Simulation summary

Formula, Symmetry, Case, Method, Remark, Result, observed
PbMgSe₂, P3m1, -, PBEsol, -, formation energy -0.71 eV/atom, -
NiCo2SiGe, P-6m2, -3% biaxial strain in the (0001) plane, LDA, -, density of states within about 0.2 eV of the Fermi level 0.758 states/eV per atom, -
hexagonal diamond (carbon), -, -, CHGNet 0.3.0 (machine-learned potential), -, bulk modulus 341 GPa, "C (diamond, Fd-3m): bulk modulus = 443 GPa (polycrystal, CVD diamond)"
La₂PtAuAl₆, Cm, at 4 GPa, PBEsol, -, lattice constant a 11.50 Å; lattice constant b 4.278 Å; lattice constant c 8.568 Å; density 7.064 g/cm³; mean distance to the nearest neighbour 2.601 Å; shortest distance from Au to its first shell of neighbours 2.463 Å, -
TaGe, P6₃/mmc, -, PBEsol, -, mean Fermi velocity 5.095 10⁵ m/s, -
SrPbTi2O6, Fm-3m, +0.75% uniaxial strain along [111], PBE, -, "energy relative to the unstrained cell 0.500 meV/atom; uniaxial stress, positive in tension 1.905 GPa", -
Sr₃HfRuO₇, I4mm, biaxially strained by +1.6% in the (001) plane, PBE, doubtful, density of states within about 0.4 eV of the Fermi level 0.244 states/eV per atom; energy relative to the unstrained cell 5.655 meV/atom, -
matlockite-type BaFCl, -, -, LDA, -, volume 21.7 Å³/atom, volume = 23.25 Å³/atom (diffraction)
SnMoSe₄, P3m1, -, LDA, -, formation energy -0.29 eV/atom, -
PbZrS₃, R3m, -, rev-vdW-DF2, doubtful, density of states within about 0.2 eV of the Fermi level 0.109 states/eV per atom, -
HfSi4CGe4, R3m, -, LAK, -, density of states within about 0.2 eV of the Fermi level 0.393 states/eV per atom, -
CsTlP₂S₆, Imm2, -, PBE, -, calculated band gap 1.68 eV, -